Computed values

* GaAlBAs$_3$(010) surface in Cm, monoclinic, thickness t = 3.8 Å: r²SCAN+rVV10 theoretical lowest direct bandgap 2.021 eV
* ordered CaSe$_{0.8}$Te$_{0.2}$(001) surface in I4/m, tetragonal, thickness t = 6.0 Å: HSE06 theoretical lowest direct bandgap 3.304 eV
* ScCuO2, (11-20) film, about 10 Å thick, with Y for the outermost Sc: HSEsol theoretical lowest direct bandgap 3.028 eV
* Ca$_2$NH(11-20) surface in R-3m, rhombohedral, thickness t = 7.1 Å: BEEF-vdW theoretical lowest direct bandgap 1.058 eV
* AgCl(100) surface in P4$_2$/mnm, tetragonal, thickness t = 7.1 Å: HSE06 theoretical lowest direct bandgap 2.992 eV [experiment: bulk AgCl (Fm-3m): smallest direct gap = 5.15 eV]
* Li6S2Se in I4/mmm, (101) surface, 11.9 Å film: vdW-DF theoretical lowest direct bandgap 3.748 eV
* SnSe in I4/mmm, (110) surface, 6.0 Å film: HSE06 theoretical lowest direct bandgap 0.932 eV [experiment: bulk SnSe (orthorhombic, Pnma): smallest direct gap = 1.2 eV (300 K)]
* Sc$_2$Se$_3$ in P-3m1, trigonal, 2D sheet, 3-layer stack: HSE06+D3 theoretical lowest direct bandgap 2.882 eV [experiment: bulk Sc2Se3 (Fddd): band gap = 2.13 eV]
* ordered InP$_{0.4}$As$_{0.6}$(100) surface in I-4m2, tetragonal, thickness t = 8.5 Å: r²SCAN+D4 theoretical lowest direct bandgap 1.291 eV [experiment: InP0.4As0.6 (alloy, F-43m): band gap = 0.79 eV (film, 77 K, photoluminescence)]
* Na$_3$LaCl$_6$(11-20) surface in R-3, rhombohedral, thickness t = 14.0 Å: HISS theoretical lowest direct bandgap 6.421 eV
* SnPt$_2$O$_6$ in C2/m, monoclinic: HSE06+D3 theoretical lowest direct bandgap 3.565 eV
* CaSnO$_3$, (110)-oriented slab, thickness ≈ 12 Å, indices referred to the ordered cell, Pb substituted for the outermost Ca: HISS theoretical lowest direct bandgap 4.185 eV